Calculated properties

At the r2SCAN+D3(BJ) level, Sb2SSeTe [R3m] ((0001) in-plane biaxial strain of +1.5%) shows a calculated smallest direct gap of 0.569 eV.
According to PET-OMAD-S (machine-learned potential), ZrMoO4 [P21] has a volume of 10.8 Å³ per atom.
According to DFT (PBE), Zr4V4W3Re [C2/m] (+2% [100] uniaxial strain) has a volume of 17.6 Å³ per atom.
At the DFT (PBEsol) level, MgZn3O4 [P3m1] (-0.5% biaxial strain in the (11-20) plane) shows a calculated smallest direct gap of 1.105 eV. Measurements on Mg0.25Zn0.75O (alloy, wurtzite, P63mc) find a band gap of 3.8 eV (film, 300 K, optical absorption).
According to rev-vdW-DF2, HfPtS4 [P2/m] has a mean electron mass of 0.43 electron masses.
At the DFT (PBEsol) level, Ba2CuWO6 [I4/mmm] (remark: doubtful) shows a net moment of 0.10 μB per atom.
According to PET-MAD-S 1.6 (machine-learned potential), BaSn2P2 [I4/mmm] has an energy of formation of -0.27 eV per atom.
According to DFT (PBE), Pb3GeSn2 [P3m1] has a density of 6.835 g/cm³, a mean distance to the nearest neighbour of 2.845 Å, a lattice constant a of 4.728 Å, a lattice constant c of 11.69 Å and a mean distance from the Pb site to its 4 nearest neighbours of 2.922 Å.
At the DFT (PBEsol) level, Ba3Al2TiO8 [Cm] ((001) in-plane biaxial strain of -0.5%) shows an energy relative to the unstrained cell of 0.403 meV/atom and a mean in-plane stress, positive in tension of -0.767 GPa.
At the DFT (PBEsol) level, Na3GaO3 [C2/m] (remark: doubtful) shows a hole mass (harmonic mean over directions) of 3.982 m_e.
According to DFT-LDA, a sheet of HfZrSe2Te2 (+1.2% biaxial strain in its plane) has an energy relative to the unstrained cell of 1.804 meV/atom and a mean in-plane stress, positive in tension of 0.756 N/m.
At the PBE+D3(BJ) level, a sheet of CuAlI4 (+1% biaxial strain in its plane) shows an ionization potential of 4.78 eV.
According to DFT (PBE), layered perovskite Sr2RuO4 [I4/mmm] (-1% uniaxial strain along [100]) has a density of states within about 0.2 eV of the Fermi level of 0.482 states/eV per atom, a spin polarisation near the Fermi level of 8.63 %, a largest spin moment on one atom of 0.204 μB, an energy relative to the unstrained cell of 0.770 meV/atom and a uniaxial stress, positive in tension of -1.683 GPa.
At the SevenNet-0 (machine-learned potential) level, Ga7N2P3As2 [Cm] shows a shear modulus (Hill average) of 25.81 GPa and a Young's modulus (Hill average) of 68.56 GPa.
At the PET-OMat-S (machine-learned potential) level, GdHgPb [P63/mmc] (remark: without LO-TO splitting) shows a top optical phonon of 112 cm⁻¹.
At the r2SCAN meta-GGA level, coesite (silicon dioxide) ((001) in-plane biaxial strain of +0.75%) shows a lattice constant a of 7.205 Å, a lattice constant b of 12.49 Å, a lattice constant c of 7.131 Å, a density of 2.868 g/cm³, a mean distance to the nearest neighbour of 1.614 Å and a shortest distance from Si to its first shell of neighbours of 1.605 Å. Measurements on SiO2 (moganite, monoclinic I2/a, C2/c) find a = 8.711, b = 4.864, c = 10.714 Å (100 K, synchrotron X-ray powder diffraction, on the paper's own axes). Measurements on unstrained SiO2 (α tridymite, C2/c) find a density of 2270 kg/m³, or 2.27 g/cm³.
At the DFT (PBEsol) level, YAl4BN6 [P3m1] shows a volume of 10.8 Å³ per atom.
At the DFT (PBEsol) level, titanium monoaluminide (TiAl) [P4/nmm] (+2% [110] uniaxial strain) shows a volume of 16.2 Å³ per atom.
According to DFT (PBE), HfMn6Sn6 [P6/mmm] ((0001) in-plane biaxial strain of -1.5%) has a net moment of 1.00 μB per atom.
At the r2SCAN meta-GGA level, Rb4HCl3 [P4/mmm] (remark: doubtful: it includes the strain energy of another functional's geometry) shows an energy of formation of -1.71 eV per atom.
At the DFT (PBE) level, BaMn6Ni2Al3 [P6/mmm] shows a volume of 17.1 Å³ per atom.
At the DFT (PBE) level, chromium mononitride (CrN) [P-6m2] shows a lowest optical phonon at the zone centre (negative if imaginary) of 560.6 cm⁻¹.
At the GW (G0W0@PBE) level, Ba2H3NO6 [P-62m] shows a calculated smallest direct gap of 5.781 eV.
At the DFT (PBEsol) level, MgBeZn2S4 [R3m] (-2.4% [1-100] uniaxial strain) shows a calculated band gap of 2.56 eV.